Compound & Space group & Functional & Volume per atom [Å^3/atom] & lab value \\
\hline
Al$_5$NP$_4$ & Imm2 & PET-OMat-S+D3(BJ) (machine-learned potential) & 18 & - \\
ZrGa2-type Al$_2$Ti & - & PET-MAD-S 1.6 (machine-learned potential) & 16 & volume = 16.09 Å³/atom (diffraction) \\
ordered K$_2$Hf$_{0.5}$Zr$_{0.5}$F$_6$ & C2 & PBEsol & 14 & - \\
Al$_4$CuCo & P4/mmm & MACE-MPA-0 (machine-learned potential) & 15 & - \\
SnCu$_2$Mg$_2$Sb & Pmn2$_1$ & PBEsol & 19 & - \\
H6 Na2 O10 S1 Se1 & P1, no. 1 & r²SCAN & 11 & - \\
Ni$_2$BaAsP & I4mm & PBEsol & 19 & - \\
thortveitite-type Mg$_2$As$_2$O$_7$ & - & MACE-MPA-0 (machine-learned potential) & 12 & volume = 11.77 Å³/atom (diffraction) \\
TiSiGe & Fdd2 & PET-OMat-S (machine-learned potential) & 15 & - \\
HfNbO4 & Pmmn, #59 & PBE & 11 & - \\
Zn$_2$SO & P3m1 & PBE & 16 & - \\
VTiO$_4$ & P-42$_1$m & PBEsol & 10 & - \\
Cu$_2$Ru$_2$ZrY & P3m1 & PBEsol & 16 & - \\
MgCd3O4 & P-43m & SevenNet-l3i5+D3(BJ) (machine-learned potential) & 15 & - \\
SnPb$_2$SSe$_2$ & P3m1 & PET-MAD-S 1.6 (machine-learned potential) & 28 & - \\
3C-SiC & F-43m & LDA & 10 & volume = 10.35 Å³/atom (diffraction) \\
MoTiP$_2$ & Imm2 & SevenNet-l3i5 (machine-learned potential) & 15 & - \\
Si$_4$GeC$_3$ & P-43m & SCAN & 13 & - \\
ordered Sr$_{0.5}$Ca$_{0.5}$Cd & Fm-3m & PBE & 31 & - \\
matlockite-type BiOI & - & revPBE+D3(BJ) & 24 & volume = 24.34 Å³/atom (295 K, diffraction) \\
ordered AlP$_{0.4}$As$_{0.6}$ & Cm & PBEsol & 22 & - \\
ordered Mg$_{0.5}$Cd$_{0.25}$Hg$_{0.25}$I$_2$ & Pm & revPBE+D3 & 40 & - \\
Al$_3$Ga$_3$As$_3$Sb$_2$P & P31m & MACE-MPA-0+D3(BJ) (machine-learned potential) & 24 & - \\
A-type Y$_2$O$_3$ & P-3m1 & PBE & 14 & Y2O3 (Ia-3): volume = 14.89 Å³/atom (diffraction) \\